Our DFT code (r²SCAN) predicts that As in Si(001) (strain +3%, Δμ_Sb = −0.03 eV) has a surface energy (E_surf) of 0.305 J m⁻², a mean surface stress of 0.182 N/m, a separation from the nearest phase boundary of 1.1 eV and an E_seg of -0.457 eV.
r²SCAN gives Cs₂GaF₅ (P4/mmm, No. 123) a mean atomic volume of 21.6 Å³/atom.
HSE predicts that Bi2SiO5 (Cmc21) has a computed bandgap of 4.02 eV.
r²SCAN gives fluorite-type CoSi2 (Fm-3m) a net spin moment of 0.00 Bohr magnetons per atom.
r²SCAN+rVV10 predicts that the (110) La₂OsZn surface (Fm3̄m, No. 225) has a γ_surf of 0.99 J m⁻².
PBE segregation energy in McLean's isotherm gives copper–yttrium alloy (Y content: 0.15%, grain size: 120 nm, boundary type: Σ5(310)) an intragranular solute content Xg of 0.054 at%.
Our DFT code (r²SCAN) gives GaP:Be ([Be] = 10^19 cm⁻³, growth temperature 750 °C, anion share 0) a log10 of the hole concentration in cm⁻³ of 19.00 and a chemical-potential supersaturation of -0.000890 eV.
VASP (PBEsol) predicts that boron-doped diamond (C) with [B] = 10^20.27 cm⁻³ grown at 1700 °C (remark: an upper limit) has a log₁₀ of the concentration of compensating charges in cm⁻³ of 12.
Our DFT code (r²SCAN) predicts that Si, doped with 10^19.71 cm⁻³ Ga, grown at 1200 °C (remark: in holes, at the solubility limit) has a base-10 logarithm of the doping limit per cm³ of 20.51.
HSE predicts that AuTe₂I (P2₁/c, No. 14) has a computed bandgap of 1.58 eV.
Our DFT code (PBEsol) gives SiO2: α-quartz with 1 B, 1 Na and 1 H added, and 1 O removed, in charge state +2, structure c1132b a total energy change from the initial state of -2.41 eV.
r²SCAN gives the (103) surface of HfMoGe (Pnma) an electron work function of 4.34 eV.
r²SCAN predicts that Sr2HfSiO6 (Fm-3m) has an ε_elec from r2SCAN of 3.93.
HSE predicts that La₃CuGeS₇ (P6₃, No. 173) has a computed bandgap of 2.70 eV. As measured, La3CuGeS7 (P63) has a band gap of 2.57 eV (hexagonal, approximate value).
VASP (HSE06) predicts that ⅓ As + ⅓ CN + ⅓ P on Ge(111) has an ionization potential of 7.00 eV and an electron affinity of 6.25 eV.
PET-MAD, by classical dynamics gives Na2ThH6 (P-62m) (element: H, temperature: 600, vacancies: 2) a log₁₀ of the hydrogen self-diffusion coefficient (or its upper limit) from molecular dynamics with a universal machine-learning potential at 600 K with 2% of H sites vacant of -6.51 cm²/s, a log₁₀ H-ion conductivity (or upper bound) at 600 K with 2% H vacancies from MD with a universal interatomic potential of -1.61 S/cm and an Arrhenius activation energy of hydrogen diffusivity with 2% of hydrogen sites unoccupied from MD simulations using a foundation potential of 0.38 eV.
r²SCAN+rVV10 gives the (110) Sc₂OsTl surface (Fm3̄m, No. 225) an electron work function of 4.05 eV.
rev-vdW-DF2 gives TlAl₃P₂S₂ (P3m1, No. 156) a ΔEf of -0.69 eV per atom.
Our DFT code (r²SCAN) gives GaSe:Mg ([Mg] = 10^17.5 cm⁻³, growth temperature 700 °C, anion share 1) a log10 of the hole concentration in cm⁻³ of 16.99, an acceptor depth of 0.142 eV, a log₁₀(solubility/cm⁻³) of 16.15 and a chemical-potential supersaturation of 0.383 eV.
r²SCAN predicts that SrGeF6 (R-3m) has a mean atomic volume of 12.4 Å³/atom.
r²SCAN gives Ca₃Sc₂O₆ (C2/m, No. 12) a net spin moment of 0.00 Bohr magnetons per atom.
HSE gives YBiO₂Br₂ (P2₁/m, No. 11) a computed bandgap of 4.58 eV.
r²SCAN+rVV10 predicts that the (0001) HgHf₂CS₂ surface (R3̄m, No. 166) has a γ_surf of 0.25 J m⁻².
r²SCAN predicts that Mg₂Pt₂BiSb (R3m, No. 160) has a mean atomic volume of 21.7 Å³/atom.
r²SCAN gives HfO2: monoclinic HfO2 with 1 Al and 1 H added, and 1 Hf and 2 O removed, structure feac23 a total energy change from the initial state of -0.16 eV.
r²SCAN gives CsLi3Pt6 (P6/m) a ΔEf of -0.32 eV per atom.
VASP (PBEsol with hybrid band edges) predicts that GaP, doped with 10^18.75 cm⁻³ Zn, grown at 1000 °C with anion share 0.75 and 10^−1 bar of hydrogen, annealed at 475 °C has a log10 of the hole concentration in cm⁻³ of 18.58, an acceptor depth of 0.0451 eV, a log₁₀ of the concentration of compensating charges in cm⁻³ of 17.87 and a chemical-potential supersaturation of -0.331 eV.
r²SCAN+rVV10, against HSE06's band edges gives Hᵢ in Ba₅W₂O₁₁ (Immm, No. 71) an interstitial hydrogen donor depth EC − ED of 1.05 eV, an acceptor level above the VBM of 4.01 eV and an ionization energy of the deepest defect level, measured from the nearer band edge of 1.05 eV.
r²SCAN+rVV10 gives FeOCl (Pmmn, No. 59) a mean atomic volume of 16.1 Å³/atom. As measured, it has a volume of 16.47 Å³/atom (diffraction).
GGA-PBE predicts that K₄NaAlO₄ (I4̄, No. 82) has a crystallographic density Dx of 2.43 g/cm^3, an energy relative to the most stable decomposition products of 48 meV per atom and a cohesive energy of 3.70 eV per atom.
r²SCAN predicts that Ru2Ir4P3 (I-4m2) has a net spin moment of 0.00 Bohr magnetons per atom.
GGA-PBE gives the (130) ThSn₂ surface (Cmcm, No. 63) a γ_surf of 0.94 J m⁻².